formula & space group & case & measured & functional & remark & result \\
\hline
MoRu4Al3 & I4/mmm & (100) surface, 6.4 Å film & - & DFT (r2SCAN) & - & mean distance to the closest neighbouring atom 2.561 Å; film thickness t from the outermost nuclear positions 4.393 Å; shortest interatomic distance 2.536 Å \\
La₂Si₂O₇(1 1 0) slab & C2/m, no. 12 & slab thickness = 11.4 Å & - & DFT (PBEsol) & - & surface energy per unit area 0.8 J m⁻² \\
Co₂Pt₃Ni₂ & R3m, no. 160 & - & - & DFT (r2SCAN) & doubtful: it includes the strain energy of another functional's geometry & formation energy per atom 0.0 eV/atom \\
Ga₂Se₅ & I4/m, no. 87 & silicon at the gallium position (Si(Ga)), substituted fraction x = 1/8 & - & hybrid DFT (HSE06) & - & calculated largest energy gap near the Fermi level 2.191 eV; calculated HOMO-LUMO gap 0.000 eV \\
MgAgSn & I4/mmm, no. 139 & - & - & N12 & - & calculated energy band gap 0.0 eV \\
MgPd2Ga & P4/mmm & Li substituting for Ga, 1 in 8 & - & HISS & doubtful: it relaxed to a cell whose proportions differ from the given one's by over 8% & density of states within about 0.4 eV of the Fermi energy 0.290 states/eV per atom \\
FeCu₂Pt₂Pd₄ & Imm2, no. 44 & - & - & EAM (force field) & - & transverse sound velocity v_t of the polycrystalline aggregate 2.097 km s⁻¹; Debye temperature from elastic wave velocities 294.5 K \\
SrNb2V2O11 & Cm & Hf substituting for V (site 1 of 2), 1 in 4 & undoped SrNb2V2O11 (Cm): band gap = 2.01 eV (powder, UV-vis diffuse reflectance) & hybrid DFT (HSE06) & - & calculated largest energy gap near the Fermi level 2.520 eV; calculated HOMO-LUMO gap 2.520 eV; total magnetic moment per cell 1 Bohr magnetons \\
Ti₂RhC & R3̄m, no. 166 & nitrogen at the carbon position (N(C)), substituted fraction x = 1/7 & - & r²SCAN+SOC & doubtful: it includes the strain energy of another functional's geometry & energy of substitution -2.0 eV \\
V₂NbTa₂C₅ & I4/mmm, no. 139 & - & - & PET-OMat-S (machine-learned potential) & - & wavenumber of the lowest-lying optical phonon at the Brillouin zone centre (negative if imaginary) 94.71 cm-1 \\
In₂AlAs₂Sb & I4̄m2, no. 119 & - & - & DFT (PBEsol) & - & elastic modulus C44 33.11 GPa; Poisson's ratio ν_H in the Hill approximation 0.294; Vickers hardness H_V from an empirical formula 3.943 GPa; isotropic aggregate V_P 4.156 km s⁻¹; transverse sound velocity v_t of the polycrystalline aggregate 2.244 km s⁻¹; Debye temperature from elastic wave velocities 245.0 K \\
V₄Cr(101̄1) slab & R3̄m, no. 166 & slab thickness = 3.4 Å & - & DFT (LDA) & doubtful: it includes the strain energy of another functional's geometry & surface energy per unit area 3.2 J m⁻² \\